DFT results

We ran PET-OMat-S (machine-learned potential) on Pd5Sn [C2/m] (+3% isotropic strain within the (010) plane) and found that its E_strain is 9.857 meV per atom and its average in-plane stress (σxx + σyy)/2 (tensile > 0) is 3.042 GPa. We ran DFT (PBEsol) on PbBi2HfO6 [R3] (remark: doubtful: two programs disagree under PBEsol; without LO-TO splitting) and found that its highest-frequency Γ mode without LO–TO splitting is 599 cm^-1. When AgZn2InS4 [I-42m] is calculated with PBEsol+D3(BJ), the ΔHf is -0.66 eV per atom. We ran PET-MAD-S 1.6 (machine-learned potential) on chalcopyrite zinc tin arsenide and found that its cell volume per atom is 25.3 Å³ per atom. In the lab, ZnSnAs2 (I-42d) shows a volume of 25.04 Å³/atom (diffraction). When Ba2SrAs2 [P-3m1] is calculated with DFT (r2SCAN), the cell volume per atom is 36.6 Å³ per atom. When MgSnBr6 [R-3] (-1.5% biaxial strain in the (0001) plane) is calculated with DFT (PBEsol) (remark: doubtful), the static k value is 11.9. We ran DFT (r2SCAN) on La4Ga2Pb3Ge3 [C2] and found that its calculated electronic band gap is 0.00 eV. We ran r²SCAN+SOC on Zr3Te5Se [R3] (remark: doubtful: it includes the strain energy of another functional's geometry) and found that its ΔHf is -1.14 eV per atom.